compound & space group & case & functional & remark & ΔH_f [eV atom⁻¹] & experiment \\
\hline
monoclinic Be2HgZnS4 & Cm & - & HSE & - & -0.79 & - \\
monoclinic Cu2GeS3 & - & - & DFT-LDA & doubtful: it includes the strain energy of another functional's geometry & -0.44 & formation enthalpy = -214 kJ/mol (by electromotive force measurements) \\
hexagonal Bi2Si3O9 & P63/m & - & GGA-PBEsol & - & -2.32 & - \\
HfZr2TiN2 & Amm2 & - & mBEEF & doubtful: it includes the strain energy of another functional's geometry & -1.31 & - \\
InGa5Se5S & Cm & sheet, 1 layer & PET-MAD-S 1.6+D3(BJ) (machine-learned potential) & - & -0.64 & - \\
orthorhombic Sr3SiO & Imma & - & GGA-PBEsol & - & -1.39 & - \\
monoclinic Cs2BaCd2S4 & C2/m & - & r²SCAN & - & -1.40 & - \\
trigonal SrSn2Se3 & P-3m1 & - & WC & doubtful: it includes the strain energy of another functional's geometry & -0.95 & - \\
tetragonal Ba6SbAsCl2Br4 & I4/mmm & - & r²SCAN & - & -2.24 & - \\
Li4SnPbS4Se2 & Cm & - & PET-OMAD-S (machine-learned potential) & - & -0.79 & - \\
orthorhombic SrCa5Zn6 & Cmmm & - & rev-vdW-DF2 & doubtful: it includes the strain energy of another functional's geometry & -0.26 & - \\
orthorhombic WIrCo2 & Cmcm & - & optB88-vdW & doubtful: it includes the strain energy of another functional's geometry & -0.22 & - \\
Na4MgSi2Se6 & C2 & - & r²SCAN & - & -1.14 & - \\
tetragonal Rh8InGaAl6 & I4/mmm & - & PET-MAD-S 1.6 (machine-learned potential) & - & -1.01 & - \\
orthorhombic ScPdCu2Ni2 & Imm2 & - & optPBE-vdW & - & -0.39 & - \\
rhombohedral Hf2Ta2V3C7 & R3m & - & r²SCAN & - & -0.74 & - \\
orthorhombic CaLa5Au6 & Immm & - & MACE-MPA-0 (machine-learned potential) & - & -0.80 & - \\
Hf2FeIn & P4/mmm & - & DFT-LDA & doubtful: it includes the strain energy of another functional's geometry & -0.29 & - \\
tetragonal NbV3Ir4 & I4/mmm & - & BEEF-vdW & doubtful: it includes the strain energy of another functional's geometry & -0.47 & - \\
orthorhombic Sr3Al2Sn2 & Immm & - & r2SCAN+SOC & doubtful: it includes the strain energy of another functional's geometry & -0.62 & - \\
Ta3Mo4 & R-3m & - & GGA-PBEsol & - & -0.19 & - \\
tetragonal Ru2NiAl3 & P4/mmm & - & r²SCAN & - & -0.73 & - \\
AsSb4P & Cm & - & r2SCAN-L & doubtful: it includes the strain energy of another functional's geometry & 0.05 & - \\
orthorhombic Zr4CoNi & Cmme & - & r²SCAN & - & -0.25 & - \\